Computed values

We ran HSE06+D3(BJ) on PS2 (C2/m, #12) and found that its computed direct gap E_g,dir is 1.403 eV. When PdAlSb (F-43m) (on the lattice of NiAlSb) is calculated with HSE06 (remark: without LO-TO splitting), the highest-frequency Γ mode without LO–TO splitting is 282 cm-1. We ran PBEsol on ZrAgKF6 (P312, #149) and found that its atomic volume is 18.6 Å³/atom. We ran r2SCAN+SOC on cubic perovskite CaFeO3 (Pm-3m) and found that its D(E) averaged from about 0.2 eV below to about 0.2 eV above E_F is 0.181 states/eV per atom, its maximum site-projected spin moment is 3.140 μB and its largest single-atom μ_orb (magnitude) is 0.020 μB. Experiment gives CaFeO3 (Pnma) an ordered moment of 3.5 μB (for Fe, the larger of two Fe moments, in a spiral model, at 15 K, by neutron diffraction, on a powder). When BeNaAs (P4/nmm, #129) is calculated with PET-OMat-S (machine-learned potential), the Hill shear modulus is 30.01 GPa, the Hill-averaged Young's modulus is 73.24 GPa, the elastic constant C11 is 110.8 GPa, the elastic constant C12 is 21.39 GPa, the elastic constant C13 is 21.45 GPa and the elastic constant C33 is 58.82 GPa. When BaSrMg4Ag6 (P6/mmm) is calculated with HSE06, the formation enthalpy is -0.20 eV/atom. We ran PBEsol on Cd5Sr (P6/mmm, #191) and found that its lowest optical-branch frequency at the BZ center (negative for an imaginary mode) is 42.21 cm-1. When MgAg2GeTe4 (I-4, #82) is calculated with r2SCAN (remark: doubtful), the relative permittivity ε_r (electronic contribution, averaged over directions) is 9.859 and the orientationally averaged refractive index in the long-wavelength limit is 3.140. We ran PBEsol on AlNbTa (I4mm, #107) and found that its atomic volume is 17.0 Å³/atom. We ran rev-vdW-DF2 on As2SSe2 (R-3m, #166) and found that its computed direct gap E_g,dir is 0.334 eV. When MgHgZn2Te4 (P-4m2) is calculated with HISS, the atomic volume is 31.2 Å³/atom. When GaKH2 (Cmcm, #63) is calculated with MACE-MPA-0 (machine-learned potential), the Hill shear modulus is 11.45 GPa, the Hill-averaged Young's modulus is 28.50 GPa, the ν (Hill average) is 0.245, the longitudinal wave velocity of the polycrystalline aggregate is 3.709 km s⁻¹, the shear sound speed (polycrystalline) is 2.156 km s⁻¹ and the Debye temperature from elastic constants is 268.4 K. When Pd5TiP (P4/mmm, #123) is calculated with PET-OMat-S (machine-learned potential), the lowest optical-branch frequency at the BZ center (negative for an imaginary mode) is 94.07 cm-1. We ran SevenNet-0+D3(BJ) (machine-learned potential) on RhBaAsO6 (P312, #149) and found that its lowest optical-branch frequency at the BZ center (negative for an imaginary mode) is 91.51 cm-1. When AuNaLi2O (P4/mmm, #123) is calculated with PBEsol (remark: doubtful: two programs disagree under PBEsol; without LO-TO splitting), the highest-frequency Γ mode without LO–TO splitting is 452 cm-1. When ordered BaSn0.5Ge0.5 (Amm2, #38) (+0.75% biaxial strain in the (001) plane) is calculated with HSE06, the computed band-gap energy is 0.00 eV. When ordered Cd0.6Hg0.4Te (R3m, #160) is calculated with PBEsol+D3, the formation enthalpy is -0.19 eV/atom. We ran r2SCAN+D3(BJ) on Nb3WS8 (C2/m) and found that its D(E) averaged from about 0.4 eV below to about 0.4 eV above E_F is 0.499 states/eV per atom and its highest Γ-point phonon frequency of the simulation cell is 407.0 cm-1. When Sc2YGaN4 (C2/m) is calculated with PBEsol, the formation enthalpy is -1.43 eV/atom. When TiW (I4/mmm) is calculated with SG4, the atomic volume is 15.8 Å³/atom. When Zn4Ca3BaGe4 (C2/m, #12) (-2.4% uniaxial strain along [001], other dimensions held) is calculated with PET-OMAD-S (machine-learned potential), the energy relative to the unstrained structure is 5.771 meV/atom and the uniaxial tensile stress (negative in compression) is -3.447 GPa. When GaAlSc6N2 (Fm-3m, #225) is calculated with PET-OMat-S (machine-learned potential) (remark: without LO-TO splitting), the highest-frequency Γ mode without LO–TO splitting is 507 cm-1. When thortveitite-type In2Si2O7 (-2.4% uniaxial strain along [010]) is calculated with r2SCAN, the first-shell In bond distance (max.) is 2.254 Å and the average Poisson strain is 0.750 %. We ran PET-OMat-S (machine-learned potential) on CuAg2GeTe4 (I-42m, #121) and found that its atomic volume is 30.1 Å³/atom. We ran r2SCAN on NbLaO4 (C2/m, #12) and found that its mean distance d_avg of the 6 nearest atoms from the La site is 2.420 Å. We ran rVV10 on ZnSiSe3 (R-3, #148) and found that its atomic volume is 22.5 Å³/atom. When HgCuAgSiSe4 (I-4, #82) is calculated with r2SCAN, the density ρ is 6.168 g/cc, the average nearest-neighbor distance ⟨d_NN⟩ is 2.408 Å, the unit-cell parameter a is 5.866 Å, the cell parameter along the c axis is 11.21 Å and the mean distance d_avg of the 4 nearest atoms from the Si site is 2.302 Å. When r-BN (R3m) (+1% biaxial strain in the (0001) plane) is calculated with r2SCAN+rVV10, the strain perpendicular to the (0001) plane is 0.061 %. When PtFe3B2 (Fmm2, #42) (on the lattice of Fe3NiB2) is calculated with HISS, the magnetic moment is 1.34 Bohr magnetons per atom. When PtSnO4 (P2/m, #10) is calculated with HSE06, the computed band-gap energy is 1.78 eV. When Ga2RaH6 (R3m, #160) is calculated with PET-MAD-S 1.6 (machine-learned potential), the formation enthalpy is -0.11 eV/atom. When ordered MgSe0.5Te0.5 (R3m, #160) is calculated with r2SCAN+D3(BJ), the formation enthalpy is -1.22 eV/atom.